Computed values

DD-RSH-CAM predicts that Li3VS4 (space group I-42m) has a calculated bandgap energy of 3.77 eV.
r²SCAN predicts that La2BeO4 (space group Pnma) has a calculated bandgap energy of 4.22 eV.
r²SCAN+rVV10 gives AgBiOTe (space group P4/nmm) a calculated bandgap energy of 0.37 eV.
HSE predicts that La4PtTe3 (space group Cmmm) has a calculated bandgap energy of 0.00 eV.
DD-RSH-CAM with spin-orbit coupling predicts that chalcopyrite silver gallium telluride has a calculated bandgap energy of 1.26 eV. As measured, AgGaTe2 (I-42d) has a band gap of 1.32 eV (chalcopyrite, 298 K, direct).
G0W0 with spin-orbit coupling gives LaGaTe2 (space group P2_1/m) a calculated bandgap energy of 1.61 eV.
evGW0 predicts that silver metasilicate (space group P2_12_12_1) has a calculated bandgap energy of 2.61 eV.
r²SCAN+rVV10 gives LaAl (space group Cmcm) a calculated bandgap energy of 0.00 eV. Experiment gives LaAl (Cmcm) a band gap of 0 eV (a metal, no gap).
r²SCAN gives Pd4Se (space group P-421c) a calculated bandgap energy of 0.00 eV. As measured, it has a band gap of 0 eV (a metal, no gap).
HSE predicts that SbTeCl (space group P3m1) has a calculated bandgap energy of 1.66 eV.
HSE predicts that RbSnTe3 (space group P-1) has a calculated bandgap energy of 1.38 eV.
G0W0 with spin-orbit coupling gives RaSiO3 (space group Pm-3m) a calculated bandgap energy of 2.19 eV.